Computed values

We ran PBEsol, at 300 K with vibrations on CdYbGe [P-62m] and found that its volume at 300 K with vibrations by PBEsol is 21.84 Å³ per atom.
When Sn12Au4Ba [Im-3] is calculated with PBEsol, at 300 K with vibrations, the volume at 300 K with vibrations by PBEsol is 26.28 Å³ per atom.
When Pd3MgH [Pm-3m] is calculated with PBEsol, at 300 K with vibrations, the volume at 300 K with vibrations by PBEsol is 12.73 Å³ per atom.
When Ni2PrAs2 [P4/nmm] is calculated with PBEsol, at 300 K with vibrations, the volume at 300 K with vibrations by PBEsol is 16.50 Å³ per atom.
We ran PBEsol, at 300 K with vibrations on ε-Ag3Sn [Pmmn] and found that its volume at 300 K with vibrations by PBEsol is 18.51 Å³ per atom. Experiment gives it a volume of 18.49 Å³/atom (diffraction).
When CuSi2P3 [Imm2] is calculated with PBEsol, at 300 K with vibrations, the volume at 300 K with vibrations by PBEsol is 17.81 Å³ per atom.
We ran PBEsol, at 300 K with vibrations on Fe2ThB6 [Immm] and found that its volume at 300 K with vibrations by PBEsol is 9.07 Å³ per atom.
When Ti2BC [R-3m] is calculated with PBEsol, at 300 K with vibrations, the volume at 300 K with vibrations by PBEsol is 10.58 Å³ per atom.
When Tl12PdLa4 [Im-3m] is calculated with PBEsol, at 300 K with vibrations, the volume at 300 K with vibrations by PBEsol is 27.14 Å³ per atom.
When PtPdSr2P2 [Imm2] is calculated with PBEsol, at 300 K with vibrations, the volume at 300 K with vibrations by PBEsol is 21.21 Å³ per atom.
We ran PBEsol, at 300 K with vibrations on Zr5PdBi3 [P63/mcm] and found that its volume at 300 K with vibrations by PBEsol is 21.87 Å³ per atom.
We ran PBEsol, at 300 K with vibrations on Ir4GdB4 [P4_2/n] and found that its volume at 300 K with vibrations by PBEsol is 12.70 Å³ per atom.
When CsCl-type CdTm [Pm-3m] is calculated with PBEsol, at 300 K with vibrations, the volume at 300 K with vibrations by PBEsol is 24.21 Å³ per atom. When it is measured, the volume is 24.21 Å³/atom (diffraction).
We ran PBEsol, at 300 K with vibrations on TlSm2Ge2 [P4/mbm] and found that its volume at 300 K with vibrations by PBEsol is 24.03 Å³ per atom.
We ran PBEsol, at 300 K with vibrations on IrCaSi3 [I4mm] and found that its volume at 300 K with vibrations by PBEsol is 17.28 Å³ per atom.
When FeVP [Pnma] is calculated with PBEsol, at 300 K with vibrations, the volume at 300 K with vibrations by PBEsol is 11.18 Å³ per atom.
We ran PBEsol, at 300 K with vibrations on HgLi4P2 [R3m] and found that its volume at 300 K with vibrations by PBEsol is 15.67 Å³ per atom.
When C15 LaNi2 [Fd-3m] is calculated with PBEsol, at 300 K with vibrations, the volume at 300 K with vibrations by PBEsol is 15.99 Å³ per atom. Experiment gives it a volume of 16.80 Å³/atom (diffraction).
When Dy2AlSi2 [Immm] is calculated with PBEsol, at 300 K with vibrations, the volume at 300 K with vibrations by PBEsol is 19.92 Å³ per atom.
When B33 TiNi [Cmcm] is calculated with PBEsol, at 300 K with vibrations, the volume at 300 K with vibrations by PBEsol is 13.42 Å³ per atom. Experiment gives TiNi (P21/m) a volume of 13.73 Å³/atom (diffraction).
When Bi7Nd3 [Cmmm] is calculated with PBEsol, at 300 K with vibrations, the volume at 300 K with vibrations by PBEsol is 30.23 Å³ per atom.
When Yb3LuPd4 [Im-3m] is calculated with PBEsol, at 300 K with vibrations, the volume at 300 K with vibrations by PBEsol is 20.17 Å³ per atom.
We ran PBEsol, at 300 K with vibrations on Dy3Hg3Sn2 [Cmcm] and found that its volume at 300 K with vibrations by PBEsol is 24.32 Å³ per atom.
When AlYb2Ge2 [P4/mbm] is calculated with PBEsol, at 300 K with vibrations, the volume at 300 K with vibrations by PBEsol is 20.70 Å³ per atom.
We ran PBEsol, at 300 K with vibrations on PrLi2IBr2 [R3m] and found that its volume at 300 K with vibrations by PBEsol is 24.58 Å³ per atom.
When Th3SiC [Cmcm] is calculated with PBEsol, at 300 K with vibrations, the volume at 300 K with vibrations by PBEsol is 23.26 Å³ per atom.
We ran PBEsol, at 300 K with vibrations on Zn4Ag2NiYb2 [Cm] and found that its volume at 300 K with vibrations by PBEsol is 17.04 Å³ per atom.
We ran PBEsol, at 300 K with vibrations on Al2PdMo2B2 [Cmmm] and found that its volume at 300 K with vibrations by PBEsol is 11.93 Å³ per atom.
When B2 NiGa [Pm-3m] is calculated with PBEsol, at 300 K with vibrations, the volume at 300 K with vibrations by PBEsol is 12.06 Å³ per atom. Experimentally, it has a volume of 12.09 Å³/atom (diffraction).
We ran PBEsol, at 300 K with vibrations on Be3ThLa2Si3 [P6_3/mcm] and found that its volume at 300 K with vibrations by PBEsol is 19.49 Å³ per atom.
We ran PBEsol, at 300 K with vibrations on Zr3N2 [Fddd] and found that its volume at 300 K with vibrations by PBEsol is 14.38 Å³ per atom.
We ran PBEsol, at 300 K with vibrations on TbOsPO [P4/nmm] and found that its volume at 300 K with vibrations by PBEsol is 15.51 Å³ per atom.